DFT results

Zn2Al3GaSe8 in R-3m | MACE-MPA-0+D3(BJ) (machine-learned potential) | ΔE$_{f}$ -0.8 eV atom⁻¹
Ta$_{6}$Mo in I4/mmm, tin substitutional on tantalum (site 2 of 3), sublattice concentration 1/30 | TM (remark: doubtful: it includes the strain energy of another functional's geometry) | energy of substitution -0.4 eV
kesterite-type Cu$_{2}$ZnSnSe$_{4}$, germanium substitutional on copper (site 1 of 2), sublattice concentration 1/8 | HSE06 | calculated largest energy gap near the Fermi level 0.264 eV | calculated highest occupied to lowest unoccupied eigenvalue gap 0.000 eV [experimental value: undoped Cu2ZnSnSe4 (tetragonal, I-4): band gap 1.0 eV]
Cu$_{2}$HgSnSe$_{3}$S in Cm | BEEF-vdW (remark: doubtful: it includes the strain energy of another functional's geometry) | ΔE$_{f}$ -0.2 eV atom⁻¹
GeTe, neutral germanium-on-tellurium antisite in a sheet, 32-atom cell, Te-rich growth conditions | LDA (remark: doubtful: it includes the strain energy of another functional's geometry) | ΔE$_{f}$ 1.2 eV
Sc$_{2}$Co$_{6}$B in Fm-3m, neutral cobalt-on-boron antisite, 36-atom supercell | r²SCAN+rVV10 | DOS within ~0.4 eV of E$_{F}$ 0.618 states/eV per atom | degree of spin polarisation around E$_{F}$ -74.96 % | net magnetic moment of the simulation cell (spin only) 22.79 μ_B | max. atomic spin moment m$_{s}$ 1.945 μ_B
MgIn$_{2}$Ga$_{2}$(100) surface in P4/mbm, 3.6 Å thick layer | BEEF-vdW | DOS within ~0.2 eV of E$_{F}$ 0.536 states/eV per atom
Zr$_{4}$Ag in I4/mmm | OFR2 | DOS within ~0.4 eV of E$_{F}$ 1.019 states/eV per atom
ScAgCuAl in F-43m, Pb substituting for Al, 1 in 8 | r²SCAN | lattice constant a 6.420 Å | mean dopant–neighbour distance over the 8 closest atoms 2.919 Å | volumetric strain based on volume per atom 1.928 %
Pd$_{3}$CuO$_{6}$ in R3, neutral hydrogen interstitial defect, pure-element reservoirs, 40-atom supercell | r²SCAN | ΔE$_{f}$ -0.2 eV
Rh$_{6}$Al$_{6}$Si$_{2}$Ge in R-3 | r²SCAN+D3(BJ)-ATM (remark: doubtful: it includes the strain energy of another functional's geometry) | ΔE$_{f}$ -0.8 eV atom⁻¹
GeP in R-3m, sheet, 1 layer | HISS | calculated electronic band gap 2.4 eV [experimental value: bulk GeP (C2/m): band gap 0.9 eV]